Simulation summary

C3H9Br2ISe (C2/c) / HSE06 / calculated E_g 3.5 eV
CrGeF4 (C2/c), 3 GPa / r2SCAN+rVV10 / calculated E_g 1.0 eV
Ge7S6Se (R-3) / HSE06 / calculated E_g 0.5 eV
Eu3ScPt4 (P4/mmm) / HSE03 / calculated E_g 0.0 eV
In6AlAs2P5 (Cm) / HSE06 / calculated E_g 1.4 eV
SrLi2Ni (Cmcm), using the SrLi2Pd cell parameters / r2SCAN / calculated E_g 0.0 eV
ordered Hf0.5Ti0.5Sn2Al3 (I-42m) / r2SCAN+D3(BJ)-ATM / calculated E_g 0.0 eV
Ba2LuBiAu2Te6 (C2/m) / HSE06 / calculated E_g 1.3 eV
Cs2InH5 (P4/mmm), uniaxial strain ∥ [110]: -1% / HSE06 / calculated E_g 2.5 eV
ordered Hf1.5Zr0.5P2O (Amm2) / N12-SX / calculated E_g 0.0 eV
HfIrSi5 (P4/mmm), using the HfIrGa5 cell parameters / r2SCAN+D3(BJ)+SOC / calculated E_g 0.0 eV
GaSnO3 (P-31m), on the lattice of AlSnO3 / r2SCAN+D3(BJ) / calculated E_g 2.7 eV
Fe2Ni9As (P4/mmm), at 7.5 GPa / optPBE-vdW / calculated E_g 0.0 eV
BeZnSi2As4 (C2) / HSEsol / calculated E_g 1.6 eV
LaSeCl (Pmmn), using the YSeCl cell parameters / r2SCAN+D3(BJ) / calculated E_g 2.3 eV
Pt4Cd3Al (I4/mmm) / r2SCAN+SOC / calculated E_g 0.0 eV
In3GaN3Sb (P3m1), uniaxial strain ∥ [0001]: +1.5% / LAK / calculated E_g 0.0 eV
ZrPt3Ge2Si2 (Pm), on the lattice of ZrNi3Ge2Si2 / mBEEF / calculated E_g 0.0 eV
Rb2SrSn2S4 (C2/m), biaxially strained by +2% in the (001) plane / r2SCAN / calculated E_g 1.1 eV
tetragonal SrTiO3 (I4/mcm) / PBEsol0 / calculated E_g 4.1 eV; vs measured: band gap 3.26 eV (perovskite, single crystal, 3 K, optical absorption)
Na2SnBrI3 (I4mm), 3 GPa / GW (G₀W₀@r2SCAN) / calculated E_g 1.1 eV
MgSnSSe (P63mc), on the lattice of CdSnSSe / vdW-DF-cx / calculated E_g 1.3 eV
Ag2CdSnTe4 (I-42m), +2% uniaxial strain along [001], other dimensions held / rVV10 / calculated E_g 0.0 eV
hexagonal tungstic oxide (P6/mmm), [1-100], [0001] shear strain component = +1.12% / evGW0@PBEsol / calculated E_g 1.5 eV; vs measured: WO3 (hexagonal, P6/mmm): band gap 2.74 eV (nanostructure, UV-vis diffuse reflectance)
Ba2UCdO6 (Fm-3m) / r2SCAN / calculated E_g 2.0 eV
BaNiS2O8 (R-3) / PBEsol+DMFT / calculated E_g 6.5 eV
Ge2S3H2 (R-3), biaxially strained by -1.5% in the (0001) plane / HSE06+D3 / calculated E_g 3.7 eV
bismuth diselenide (BiSe2) (C2/m), biaxially strained by +0.75% in the (001) plane / HSE06+D3(BJ) / calculated E_g 1.3 eV
In3Al2BP6 (P3m1), 6 GPa / r2SCAN0 / calculated E_g 1.5 eV
SnH2F2 (C2/c), 2 GPa / DD-RSH-CAM / calculated E_g 7.7 eV
CsAuSe2 (P4/mbm), 1.5 GPa / HSE12 / calculated E_g 2.0 eV
C11H15CuCl2N2O2 (P1), 1 GPa / DD-PBE0 / calculated E_g 2.4 eV